Calculated properties

SnSiO4 in C2221
functional: SevenNet-l3i5 (machine-learned potential)
shear modulus (VRH average): 15.96 GPa
VRH Young's modulus: 29.37 GPa

tetragonal Ge2 Pb1 Se4 Sn1 in P4/mmm, No. 123
functional: DFT (LDA)
shear modulus (VRH average): 39.59 GPa
VRH Young's modulus: 98.11 GPa
highest Γ-point phonon frequency of the simulation cell: 149.8 cm-1
Poisson's ratio (Hill): 0.239
polycrystalline longitudinal elastic wave velocity v_l: 4.127 km s⁻¹
polycrystalline transverse sound velocity: 2.417 km s⁻¹

monoclinic magnesium metagermanate (MgGeO3) in C2/m, No. 12
functional: MACE-MPA-0 (machine-learned potential)
shear modulus (VRH average): 39.87 GPa
VRH Young's modulus: 106.7 GPa
Poisson's ratio (Hill): 0.338
polycrystalline longitudinal elastic wave velocity v_l: 6.117 km s⁻¹
polycrystalline transverse sound velocity: 3.025 km s⁻¹
elastic Debye temperature θ_D: 453.9 K
observed: MgGeO3 (ilmenite structure, R-3): longitudinal speed of sound 7.97 km/s (polycrystal), transverse speed of sound 4.21 km/s (polycrystal)

monoclinic Ge2 Si3 Sn1 in Cm, No. 8
functional: GFN1-xTB (tight binding)
shear modulus (VRH average): 35.36 GPa
VRH Young's modulus: 91.73 GPa
highest Γ-point phonon frequency of the simulation cell: 441.4 cm-1
SiGe–SiSn mixing energy (Cm endmembers as reference): -87.33 meV per atom
Poisson's ratio (Hill): 0.297
empirical Vickers hardness estimate: 5.339 GPa

rhombohedral Pb1 S1 Sn1 Te1 in R3m, No. 160
functional: PET-OMAD-S (machine-learned potential)
remark: doubtful: the cell is unstable against strain in DFT
shear modulus (VRH average): 22.69 GPa
VRH Young's modulus: 58.51 GPa
C11: 75.62 GPa
C12: 26.83 GPa
C13: 38.12 GPa
C33: 59.39 GPa

monoclinic Cd6 S1 Se3 Te2 in Cm, No. 8
functional: PET-OMAD-S (machine-learned potential)
shear modulus (VRH average): 14.24 GPa
VRH Young's modulus: 38.85 GPa
highest Γ-point phonon frequency of the simulation cell: 264.6 cm-1
Cd2SeTe–Cd2SeS mixing energy (R3m endmembers as reference): -0.605 meV per atom

zinc-blende boron arsenide
functional: AM05
shear modulus (VRH average): 128.7 GPa
VRH Young's modulus: 295.5 GPa
C11: 277.0 GPa
C12: 71.46 GPa
C44: 149.6 GPa
Poisson's ratio (Hill): 0.148
observed: shear modulus 128 GPa (zinc blende, single crystal, from measured elastic constants), Young's modulus 388 GPa (cubic, single crystal), C11 285 GPa (zinc blende, single crystal, surface acoustic waves and picosecond ultrasonics), C12 79.5 GPa (cubic, single crystal, 298 K), C44 173 GPa (single crystal, 295 K, picosecond interferometry), Poisson's ratio 0.22 (cubic)

monoclinic Cd2 Hg1 Te4 Zn1 in Cm, No. 8
functional: DFT (r2SCAN)
shear modulus (VRH average): 15.98 GPa
VRH Young's modulus: 42.57 GPa
highest Γ-point phonon frequency of the simulation cell: 169.5 cm-1
CdHgTe2–CdZnTe2 mixing energy (Cm endmembers as reference): 4.942 meV per atom
Poisson's ratio (Hill): 0.332
polycrystalline longitudinal elastic wave velocity v_l: 3.200 km s⁻¹